Simulation summary

Crystal  Symmetry  System  Functional  Remark  Result  measured
Hf$_2$TiVO$_8$  P2  -1.2% uniaxial strain parallel to [010]  DFT (PBEsol)  -  average volume per atom 12.4 Å^3/atom  -
Al$_3$B$_5$As$_8$  P3m1  -  r²SCAN+D3(BJ)  -  mean density of states in a window of roughly ±0.4 eV centred on E$_F$ 0.310 states/eV per atom  -
cubic WO$_3$  -  +1% biaxial strain parallel to (001), zero out-of-plane strain  DFT (PBEsol)  doubtful  softest optical mode frequency at q = 0 (negative if unstable) -340.2 cm⁻¹  -
rutile GeO2  P42/mnm  -  DFT (PBE)  doubtful  mean electronic dielectric constant ε$_∞$ 4.560; long-wavelength index of refraction (isotropic average) 2.135  electronic permittivity = 4.4 (along c), refractive index = 2.016 (crystalline, 6-coordinated Ge, at 589 nm, mean over crystal directions if anisotropic)
ordered Na$_{0.5}$Li$_{0.5}$AlSe$_2$  C222$_1$  -  optB88-vdW  -  CBM effective mass 0.26 m_0  -
HfVN$_2$  P$\bar{6}$m2  -  DFT (PBEsol)  -  average volume per atom 10.0 Å^3/atom  -
V5CN4  I4/m  -  PET-OMat-S (machine-learned potential)  -  elastic constant C$_{44}$ 139.1 GPa; VRH Poisson's ratio 0.291; longitudinal acoustic velocity (polycrystalline average) 8.961 km s⁻¹; transverse acoustic velocity v$_T$ in polycrystalline form 4.868 km s⁻¹; elastic-constant Debye temperature T$_D$ 782.5 K  -
ordered Sc$_{0.6}$In$_{0.4}$N  C2/m  -  DFT (PBE)  -  softest optical mode frequency at q = 0 (negative if unstable) 140.0 cm⁻¹; mean electronic dielectric constant ε$_∞$ 9.679  -
4H-SiC  -  +0.8% uniaxial strain parallel to [1$\bar{1}$00]  DFT-LDA  doubtful: the result may have an error that comes from the set-up or the analysis  CBM effective mass 0.34 m_0  unstrained SiC (4H, P63mc): electron mass = 0.36 m_e (300 K)
Sc$_2$YAlO$_6$  P$\bar{6}$m2  -  DFT (r2SCAN)  -  CBM effective mass 0.63 m_0  -
B$_2$AsSb  P3m1  -  DFT (PBEsol)  -  theoretical E$_g$^dir 1.037 eV  -
AlWN$_2$  P$\bar{3}$m1  -  PET-OMat-S (machine-learned potential)  -  average volume per atom 9.4 Å^3/atom  -
HfV$_4$Si$_3$  I4/mcm  -  DFT (PBEsol)  -  mean density of states in a window of roughly ±0.4 eV centred on E$_F$ 0.827 states/eV per atom  -
Al6PAs3Sb2  Pmm2  -  PET-MAD-S 1.6+D3(BJ) (machine-learned potential)  -  softest optical mode frequency at q = 0 (negative if unstable) 53.83 cm⁻¹  -
GeSb2Te4  R3m  -  DFT (r2SCAN)  doubtful: it includes the strain energy of another functional's geometry  formation energy from the elements -0.09 eV/atom  GeSb2Te4 (layered tetradymite-like, R-3m): formation enthalpy = -79.14 kJ/mol (298 K, silver-saturated, extrapolated from 455-505 K, EMF of galvanic cells)
CrVO$_4$  Cmcm  constrained to the CrPO$_4$ lattice  DFT (r2SCAN)  -  largest local magnetic moment (spin contribution) 2.790 Bohr magnetons  unstrained CrVO4 (Cmcm): ordered moment = 2.1 μB (powder, for Cr, 4.2 K, low-resolution neutron diffraction)